First-principles data

HSE06 hybrid DFT predicts that monoclinic Al1 Li1 O6 Si2 (space group C2/c) has a unit-cell edge length a of 9.521 Å, a unit-cell edge length b of 8.386 Å, a lattice parameter c of 5.222 Å, a theoretical density of 3.167 g/cm^3, a ⟨dNN⟩ of 1.677 Å and a lattice angle β of the conventional cell of 110.6 °. Experiment gives Al1 Li1 O6 Si2 (C2/c) a = 9.466, b = 8.394, c = 5.22 Å (295 K, synchrotron powder XRD, on the paper's own axes) and a density of 3.18 g/cm³ (spodumene, specific gravity).